DFT results

At the DFT-r2SCAN level, CoMo₃Ti₄ (space group R-3m, rhombohedral) shows a formation enthalpy of -0.09 eV per atom. At the r2SCAN+rVV10 level, La₄Sb₈Zn₃ (space group I-42m, tetragonal) shows a formation enthalpy of -0.89 eV per atom. As measured, As2Si (Pbam) has a formation enthalpy of -11.1 kJ/mol (298 K, direct synthesis drop calorimetry). At the DFT-r2SCAN level, As₂Si (space group Pnma, orthorhombic) shows a formation enthalpy of -0.12 eV per atom. At the DFT-r2SCAN level, La11AgAl6B60 (space group P4/mmm) shows a formation enthalpy of -0.57 eV per atom. In the lab, Mn3Si (Fm-3m) shows a formation enthalpy of -136.8 kJ/mol. At the DFT-r2SCAN level, Mn₃Si (space group P4₂/n, tetragonal) shows a formation enthalpy of -0.20 eV per atom. At the DFT-r2SCAN level, CsPd₂Te₃ (space group R-3m, rhombohedral) shows a formation enthalpy of -0.67 eV per atom. According to DFT-HSE06, La₁₁Nb₄O₂₈Tl (space group P1, triclinic) has a formation enthalpy of -3.24 eV per atom. According to r2SCAN+rVV10, BiZnHf2Ti3NbO16 (space group P-1) has a formation enthalpy of -2.91 eV per atom. According to DFT-r2SCAN, Li₃MnN₃Sr (space group R-3, rhombohedral) has a formation enthalpy of -0.76 eV per atom. At the DFT-r2SCAN level, AlO₃Sc (space group P6₃cm, hexagonal) shows a formation enthalpy of -3.57 eV per atom. At the DFT-r2SCAN level, NaPd₅Ta (space group P4/mmm, tetragonal) shows a formation enthalpy of -0.19 eV per atom. Experiment gives S2Sn (P-3m1) a formation enthalpy of -167 kJ/mol (298 K). According to r2SCAN+rVV10, S₂Sn (space group Ibam, orthorhombic) has a formation enthalpy of -0.36 eV per atom. According to DFT-r2SCAN, AlBeCuHgTe₄ (space group I-4, tetragonal) has a formation enthalpy of -0.35 eV per atom. At the DFT-r2SCAN level, PtSbAs (space group P213) shows a formation enthalpy of -0.54 eV per atom. At the r2SCAN+rVV10 level, Bi₃InS₆ (space group P2₁/m, monoclinic) shows a formation enthalpy of -0.52 eV per atom. According to DFT-HSE06, BiCs₃O₃ (space group P2₁3, cubic) has a formation enthalpy of -1.29 eV per atom.